First-principles data

Q: What does GGA-PBE give for Zr<sub>18</sub>FeCo<sub>4</sub>Si<sub>4</sub> (space group Pm, No. 6)?
A: The largest atomic spin magnetic moment is 1.560 μB.

Q: What does r²SCAN give for Sc<sub>3</sub>TiN<sub>4</sub> (space group Pm-3m, No. 221) (+1% [111] uniaxial strain) (remark: doubtful)?
A: The electronic density of states near the Fermi level (within about 0.2 eV) is 0.164 states/eV per atom.

Task: estimate the HSE03 result for a 2D sheet of InGaSSe (ε = +2% along the shortest lattice translation, zero transverse strain).
Answer: calculated band gap E<sub>g</sub> 1.9 eV

Q: What does GGA-PBE give for A15 Nb<sub>3</sub>Pt (remark: doubtful: it includes the strain energy of another functional's geometry)?
A: The enthalpy of formation is -0.4 eV per atom.

Q: What does GGA-PBE give for MnCu<sub>2</sub> (space group Pnma, No. 62) (+1.5% [100] uniaxial strain)?
A: The distance from Mn to its farthest first-shell neighbor is 2.663 angstrom and the avg. transverse strain ε<sub>T</sub> is -0.502 %.

Task: estimate the MACE-MPA-0 (machine-learned potential) result for TiWGe<sub>2</sub>Si<sub>2</sub> (space group C2, No. 5).
Answer: bulk modulus B 175 GPa

Task: estimate the LAK result for K<sub>2</sub>Ca<sub>2</sub>AsSb (space group P4mm, No. 99).
Answer: calculated band gap E<sub>g</sub> 2.0 eV

Q: What does GGA-PBEsol give for GdMn2AlAs (space group I4mm)?
A: The average volume per atom is 16 Å3/atom.

Task: estimate the SCAN result for SrSnO<sub>3</sub> (space group P4/mbm, No. 127) (remark: doubtful: it includes the strain energy of another functional's geometry).
Answer: enthalpy of formation -2.5 eV per atom

Q: What does GGA-PBE give for Mg<sub>6</sub>Zn<sub>2</sub>BN (space group P4/mmm, No. 123)?
A: The bulk modulus B is 57 GPa.

Task: estimate the CHGNet 0.3.0 (machine-learned potential) result for Nb<sub>2</sub>C (space group P-3m1, No. 164) (at a pressure of 6 GPa).
Answer: average volume per atom 14 Å3/atom

Q: What does GGA-PBE give for MgGeN2 (space group R-3m) (+1.6% uniaxial strain along [0001]) (remark: without LO-TO splitting)?
A: The ω<sub>max</sub>(Γ) is 641 cm^-1.

Q: What does GGA-PBEsol give for ScAlO<sub>3</sub> (space group C2/m, No. 12) (biaxially strained by +1.5% in the (001) plane)?
A: The orientationally averaged effective hole mass (harmonic average) is 2.181 m_e, the E<sub>strain</sub> is 4.930 meV per atom and the average in-plane normal stress (+ tensile, − compressive) is 4.917 GPa.

Q: What does SevenNet-l3i5 (machine-learned potential) give for Ta2Nb3N5 (space group C2/m)?
A: The average volume per atom is 11 Å3/atom.

Q: What does rSCAN give for Zn2SSe (space group P4/mmm)?
A: The electronic density of states near the Fermi level (within about 0.2 eV) is 0.111 states/eV per atom.

Task: estimate the GGA-PBE result for CSi<sub>4</sub> (space group Imma, No. 74).
Answer: crystal density 2.592 g/cm^3, mean nearest-neighbor separation 2.129 angstrom, unit-cell edge length a 3.539 angstrom, lattice parameter b 3.542 angstrom, unit-cell parameter c 25.42 angstrom and ⟨d⟩ from the C site to its 4 NNs 2.027 angstrom

Q: What does SevenNet-0 (machine-learned potential) give for CuTlF<sub>4</sub> (space group R-3m, No. 166)?
A: The average volume per atom is 14 Å3/atom.

Task: estimate the GGA-PBEsol result for rhombohedral AuCrS₂ (space group R3̄m).
Answer: orientationally averaged effective hole mass (harmonic average) 0.403 m_e and largest atomic spin magnetic moment 2.766 μB

Task: estimate the GFN1-xTB (tight binding) result for 3R-MoS2 (space group R3m) (+3.6% uniaxial strain along [11-20], other dimensions held) (remark: doubtful: it relaxed to a cell whose proportions differ from the given one's by over 8%; without LO-TO splitting).
Answer: ω<sub>max</sub>(Γ) 391 cm^-1
As measured, unstrained MoS2 (P63/mmc) has a highest zone-centre phonon of 470 cm⁻¹ (300 K, infrared reflectivity).

Task: estimate the GGA-PBEsol result for Al2NP (space group P3m1) (at 15 GPa).
Answer: average volume per atom 14 Å3/atom

Task: estimate the PET-OMat-S (machine-learned potential) result for monoclinic CoGe (biaxially strained by -2.4% in the (001) plane).
Answer: average volume per atom 13 Å3/atom

Q: What does MACE-MPA-0+D3(BJ) (machine-learned potential) give for ordered SnS<sub>1.25</sub>Se<sub>0.75</sub> (space group P3m1, No. 156) (biaxially strained by +2.4% in the (0001) plane)?
A: The E<sub>strain</sub> is 11.47 meV per atom and the average in-plane normal stress (+ tensile, − compressive) is 3.075 GPa.

Q: What does LDA give for MnSnH3 (space group Cmcm) (remark: doubtful: it relaxed to a cell whose proportions differ from the given one's by over 8%)?
A: The electronic density of states near the Fermi level (within about 0.2 eV) is 0.263 states/eV per atom.

Task: estimate the LDA result for W7Mo (space group C2/m).
Answer: electronic density of states near the Fermi level (within about 0.2 eV) 0.502 states/eV per atom

Task: estimate the MACE-MPA-0 (machine-learned potential) result for Ta<sub>12</sub>Pt<sub>2</sub>AgAl (space group P2/m, No. 10).
Answer: bulk modulus B 200 GPa

Q: What does GGA-PBEsol give for SrCaTi<sub>2</sub>O<sub>6</sub> (space group I4mm, No. 107)?
A: The enthalpy of formation is -3.2 eV per atom.

Task: estimate the GGA-PBE result for Rb<sub>2</sub>LiInCl<sub>6</sub> (space group P4/mmm, No. 123).
Answer: calculated band gap E<sub>g</sub> 1.1 eV

Task: estimate the PET-OMat-S (machine-learned potential) result for CuMn<sub>2</sub>BiSe<sub>4</sub> (space group Cm, No. 8) (remark: without LO-TO splitting).
Answer: ω<sub>max</sub>(Γ) 210 cm^-1

Task: estimate the GGA-PBEsol result for a 2D sheet of As<sub>6</sub>SSe<sub>4</sub>Te<sub>4</sub>.
Answer: m<sub>e</sub>* 0.09 m_e

Task: estimate the PBE+U result for CaNdFeO<sub>4</sub> (space group Cmc2<sub>1</sub>, No. 36).
Answer: enthalpy of formation -2.9 eV per atom

Q: What does GGA-PBE give for wurtzite ZnS (space group P63mc)?
A: The bulk modulus B is 70 GPa.
Experiment gives ZnS (P63mc) a bulk modulus of 76 GPa (single crystal).

Q: What does LDA give for Hg4Se3Te (space group P3m1)?
A: The enthalpy of formation is -0.2 eV per atom.